{"compound": "WReS4", "system": "free-standing 2D crystal, uniaxial ΔL/L0 = -2% along the in-plane direction orthogonal to a shortest lattice vector", "method": "PBE", "mean density of states in a window of roughly ±0.2 eV centred on EF [states/eV per atom]": 0.488}
{"compound": "GePbO2", "space_group": "P4mm", "method": "PBE", "conduction-band effective mass [m_0]": 0.29}
{"compound": "Ti3WO8", "space_group": "P1, #1", "method": "HSE03", "magnetization M [μ_B/atom]": 0.17}
{"compound": "Cd2Hg2STe3", "space_group": "Pm, #6", "method": "PBEsol", "bulk modulus B0 [GPa]": 45}
{"compound": "WSSe", "system": "sheet, +2% biaxial strain in its plane", "method": "GFN1-xTB (tight binding)", "total energy per atom referenced to zero strain [meV atom⁻¹]": 9.592, "average in-plane stress (tensile positive) [N/m]": 2.422}
{"compound": "NiAg2In", "space_group": "P3m1, #156", "system": "under 2 GPa", "method": "PBEsol", "lattice parameter along the a axis [Å]": 2.943, "unit-cell parameter c [Å]": 8.609, "mass density [g/cm³]": 10.01, "mean nearest-neighbor separation [Å]": 2.663, "shortest Ag–neighbor distance in the first coordination shell [Å]": 2.628, "maximum distance from Ag to its first-shell neighbors [Å]": 2.943}
{"compound": "PtNi2", "space_group": "Immm, #71", "system": "-3% strain along the [100] axis, no transverse cell relaxation", "method": "optB86b-vdW", "magnetization M [μ_B/atom]": 0.54}
{"compound": "W2Mo5", "space_group": "C2/m, #12", "system": "under 5 GPa", "method": "r2SCAN", "mean atomic volume [Å^3/atom]": 15.5}
{"compound": "clinopyroxene MgGeO3", "space_group": "C2/c, #15", "system": "+1.5% uniaxial deformation along [001]", "experimental value": "unstrained MgGeO3 (C2/c): volume = 10.88 Å³/atom (293 K, diffraction)", "method": "rigid-ion Morse (force field)", "mean atomic volume [Å^3/atom]": 12.1}
{"compound": "Pd4SiGe3", "space_group": "Pm, #6", "system": "in the unit cell of Ni4SiGe3", "method": "PBEsol", "mean nearest-neighbor separation [Å]": 2.364, "⟨dNN⟩ (Pd site, 10-fold coordination) [Å]": 2.531}
{"compound": "orthorhombic InS", "space_group": "Pnnm, #58", "experimental value": "smallest direct gap = 2.58 eV (orthorhombic, single crystal, 10 K, optical absorption)", "method": "PBEsol+D3(BJ)", "theoretical Eg (direct) [eV]": 1.464}
{"compound": "RbCl", "space_group": "Fm-3m, #225", "system": "in the unit cell of KCl", "experimental value": "unstrained RbCl (cubic, Fm-3m): Young's modulus = 21 GPa (polycrystal, 293 K); unstrained RbCl (rock salt, Fm-3m): shear modulus = 7.63 GPa (295 K, Hill average from single-crystal stiffnesses, ultrasonic pulse), Poisson's ratio = 0.295 (298 K, Hill average of single-crystal elastic constants, ultrasonic pulse)", "method": "PET-OMat-S (machine-learned potential)", "G_Hill [GPa]": 9.50, "isotropic Young's modulus in the Voigt–Reuss–Hill (VRH) scheme [GPa]": 25.67, "c11 [GPa]": 66.37, "c12 [GPa]": 9.70, "c44 [GPa]": 3.59, "Poisson's ratio (Voigt–Reuss–Hill average)": 0.350}
{"compound": "GaS", "system": "free-standing 2D crystal", "method": "PBEsol", "conduction-band effective mass [m_0]": 0.52}
{"compound": "RuPbS4", "space_group": "Cmmm", "system": "at 2.5 GPa", "method": "PBE", "theoretical band gap Eg [eV]": 0.00}
{"compound": "cubic HfO2", "experimental value": "HfO2 (phase not stated): smallest direct gap = 5.9 eV", "method": "PBE", "remark": "doubtful", "theoretical Eg (direct) [eV]": 3.827}
{"compound": "In3GaAl2N6", "space_group": "Cm, #8", "system": "(100)-plane biaxial strain: +1%", "method": "PBE", "lattice parameter along the a axis [Å]": 12.30, "cell length b [Å]": 3.381, "unit-cell parameter c [Å]": 8.108, "mass density [g/cm³]": 5.643, "mean nearest-neighbor separation [Å]": 2.002, "shortest Al–neighbor distance in the first coordination shell [Å]": 1.895}